compound & space group & system & method & remark & result & measured \\
\hline
Na$_{3}$Ba$_{3}$As$_{2}$Bi & P$\bar{6}$2m & (10$\bar{1}$0) surface, slab thickness = 21.2 Å & DFT-PBEsol & - & valence band maximum below the vacuum level 2.26 eV & - \\
WRh$_{5}$ & Amm2 & - & DFT-PBEsol & - & volume per atom 13.8 Å³/atom & - \\
Cd$_{4}$SeSPo$_{2}$ & I$\bar{4}$ & - & WC & - & formation energy from the elements -0.33 eV/atom & - \\
CoPdNi$_{2}$ & P4/mmm & (110) surface, slab thickness = 9.1 Å & HSE12s & doubtful: the cells may be in different spin or electronic states, so their differences needn't come from the stated change & workfunction 4.29 eV & - \\
Ca8PtIn2 & C2/m & (001) surface, 20.2 Å film & DFT (r2SCAN) & - & mean nearest-neighbour distance 3.062 Å; z$_{max}$ − z$_{min}$ of the slab's atomic positions 18.87 Å; shortest interatomic distance 2.811 Å & - \\
RhSn$_{4}$ & I4$_{1}$/acd & (001) surface, slab thickness = 11.6 Å & DFT-PBEsol & - & electronic DOS in a window of about ±0.2 eV centered on the Fermi energy 0.505 states/eV per atom & - \\
nickel monotelluride & R3m & 2D slab, thickness 1 layer & rVV10 & - & electronic DOS in a window of about ±0.2 eV centered on the Fermi energy 0.960 states/eV per atom & - \\
Ta$_{3}$GeN & Cmcm & neutral point defect V$_{Ta}$ (17-fold site), 30-atom supercell & HISS & - & electronic DOS in a window of about ±0.4 eV centered on the Fermi energy 0.344 states/eV per atom & - \\
V5B2Ge & I4/mcm & neutral O interstitial, 32-atom cell, from the pure elements & DFT (r2SCAN) & - & formation energy E$_{f}$ -2.72 eV & - \\
indium sesquitelluride & C2/m & 2D slab, 2L & optPBE-vdW & - & computed lowest direct band-gap energy E$_{dir}$ 0.772 eV & bulk In2Te3 (F-43m): smallest direct gap 1.14 eV (298 K) \\
ordered PbS$_{0.5}$Se$_{0.5}$ & Pm & - & B3PW91 & - & computed max. energy gap near E$_{F}$ 1.045 eV; computed E$_{LUMO}$ − E$_{HOMO}$ 1.045 eV & PbS0.5Se0.5 (alloy, Fm-3m): band gap 0.33 eV (300 K) \\
InGaNAs & R3m & (11$\bar{2}$0) surface, slab thickness = 9.3 Å & DFT (LDA) & doubtful: it includes the strain energy of another functional's geometry & surface energy 0.37 J/m² & - \\
Fe$_{5}$PtPdNi$_{3}$ & Amm2 & - & hybrid DFT (HSE06) & doubtful: it includes the strain energy of another functional's geometry & formation energy from the elements -0.27 eV/atom & - \\
ErIr2Si2 & #139 & (100) surface, slab thickness = 4.0 Å & r²SCAN+SOC & - & workfunction 4.48 eV & - \\
ZrAgAl & P6$_{3}$/mmc & (11$\bar{2}$0) surface, slab thickness = 4.5 Å & hybrid DFT (HSE06) & doubtful: it includes the strain energy of another functional's geometry & surface energy 1.40 J/m² & - \\
Y3Sc2Sb3 & P63/mcm & La substituting for Y, 16.7% La & hybrid DFT (HSE06) & - & electronic DOS in a window of about ±0.4 eV centered on the Fermi energy 0.628 states/eV per atom & - \\
Rb$_{3}$K$_{2}$CuSb$_{2}$ & R$\bar{3}$m & point defect Ca$_{Rb}$ (next to 3 Cu, 4 K, 4 Rb and 3 Sb), 1/12 substitution & DFT (r2SCAN) & - & cell parameter a 6.018 Å; lattice parameter c 28.75 Å; average distance from the dopant site to its 14 nearest neighbors 3.778 Å; volume change per atom -0.471 % & - \\
KNaPdS$_{2}$ & Cmc2$_{1}$ & neutral point defect V$_{Pd}$, 50-site supercell, all Δμ = 0 relative to the elemental phases & PET-OMat-S (machine-learned potential) & - & formation energy E$_{f}$ 2.48 eV & - \\
Zr3Ir2PdAl3 & - & (10-10) film, about 12 Å thick (on the ordered crystal's own axes), with Ta for the outermost Zr & DFT (LDA) & - & workfunction 4.42 eV & - \\
Ag$_{4}$Sn & I4/m & (101) surface, slab thickness = 7.1 Å & DFT (LDA) & - & workfunction 4.73 eV & - \\
Y$_{2}$MnSe$_{4}$ & I4$_{1}$/amd & - & hybrid DFT (HSE06) & - & computed max. energy gap near E$_{F}$ 1.665 eV; computed E$_{LUMO}$ − E$_{HOMO}$ 1.665 eV; max. atomic spin moment m$_{s}$ 4.599 μB & - \\
Sc$_{10}$Ge$_{3}$Te$_{3}$ & P31m & - & DFT-PBEsol & - & electronic DOS in a window of about ±0.4 eV centered on the Fermi energy 0.791 states/eV per atom & - \\
MoPd$_{6}$Al & P4/mmm & point defect Pb$_{Al}$, 1/4 substitution & DFT-PBEsol & - & substitution energy E$_{sub}$ 1.83 eV & - \\
YTlSSe & P6$_{3}$mc & - & DFT-PBEsol & without LO-TO splitting & highest-frequency Γ mode without LO–TO splitting 280 1/cm & - \\
Sc5SbSe5 & - & (100) film, about 12 Å thick (on the ordered crystal's own axes), with Bi for the outermost Sc & vdW-DF2 & - & computed bandgap 0.20 eV & - \\
Mg$_{2}$GaAl$_{2}$ & P2/m & (001) surface, slab thickness = 6.9 Å & PET-OMAD-S (machine-learned potential) & - & surface energy 0.94 J/m² & - \\
Nb13Rh3 & Amm2 & Ag substituting for Rh (next to 12 Nb and 2 Rh), 1 in 6 & N12 & doubtful: it includes the strain energy of another functional's geometry & substitution energy E$_{sub}$ 1.66 eV & - \\
lutetium vanadate & P2/c & (001) surface, slab thickness = 5.1 Å & hybrid DFT (HSE06) & - & valence band maximum below the vacuum level 8.57 eV & - \\
B$_{6}$N$_{3}$P$_{2}$As & P3m1 & neutral point defect V$_{N}$ (site 2 of 3), 48-site supercell, all Δμ = 0 relative to the elemental phases & SevenNet-0 (machine-learned potential) & doubtful: the cell, or its vacuum, may be too small for this result & formation energy E$_{f}$ 3.06 eV & - \\
Co2Sb3 & R-3c & (10-11) surface, 7.9 Å film & DFT (r2SCAN) & - & mean nearest-neighbour distance 2.435 Å; z$_{max}$ − z$_{min}$ of the slab's atomic positions 6.431 Å; shortest interatomic distance 2.371 Å & - \\
GaAl$_{3}$PSb$_{3}$ & R3m & (11$\bar{2}$0) surface, slab thickness = 4.2 Å & HSE03+SOC & doubtful: this k-mesh is coarse for a metal & valence band maximum below the vacuum level 5.60 eV & - \\
MgZn6O7 & R3 & neutral O vacancy (site 2 of 3), 28-atom cell & hybrid DFT (HSE06) & - & computed max. energy gap near E$_{F}$ 3.096 eV; computed E$_{LUMO}$ − E$_{HOMO}$ 3.096 eV & - \\